{"formula": "MgAu₇Al₂(103) surface", "sg": "I4/mmm, tetragonal", "xc": "r²SCAN", "E_surf [J/m²]": 0.94}
{"formula": "InF3", "sg": "R-3c", "xc": "r²SCAN", "volume per atom [Å³/atom]": 14.8, "experiment": "volume 15.19 Å³/atom (diffraction)"}
{"formula": "Ca₃NBr₃", "sg": "P2₁/m, monoclinic", "xc": "r2SCAN+rVV10", "formation energy [eV per atom]": -1.93}
{"formula": "SrLa2Te4", "sg": "I-42d", "xc": "r2SCAN+rVV10", "K0 [GPa]": 48}
{"formula": "Heusler Co₂FeGe", "xc": "r²SCAN", "maximum local moment m_max [Bohr magnetons]": 3.12, "magnetic polarization J [T]": 1.51, "absolute value of the spin polarization at EF [%]": 100, "experiment": "saturation moment per atom 1.427 μB (polycrystal, 1.8 K, VSM)"}
{"formula": "MgInAlTe4", "sg": "I-4", "xc": "DD-r2SCANH with spin-orbit coupling", "Eg^dir − Eg (DD-r2SCANH) [eV]": 0.21}
{"formula": "orthorhombic perovskite yttrium orthoscandate", "xc": "HSE06", "calculated VBM–CBM gap [eV]": 6.33, "experiment": "YScO3 (phase not stated): band gap 5.8 eV (film, co-sputtered on Ge)"}
{"formula": "NiFeS₄", "sg": "P2₁/c, monoclinic", "xc": "r²SCAN", "formation energy [eV per atom]": -0.46}
{"formula": "LaNi₂GeH(010) surface", "sg": "Cmcm, orthorhombic", "case": "non-spin-polarized", "xc": "r²SCAN", "E_surf [J/m²]": 0.90}
{"formula": "VNiAl", "sg": "P4mm, tetragonal", "xc": "r²SCAN", "volume per atom [Å³/atom]": 12.7}
{"formula": "CdPuO₄", "sg": "Cmmm, orthorhombic", "xc": "r²SCAN", "calculated smallest direct band-gap energy Eg,dir [eV]": 0.75}
{"formula": "CsCl-type CaHg", "sg": "Pm-3m", "xc": "r²SCAN", "volume per atom [Å³/atom]": 26.4}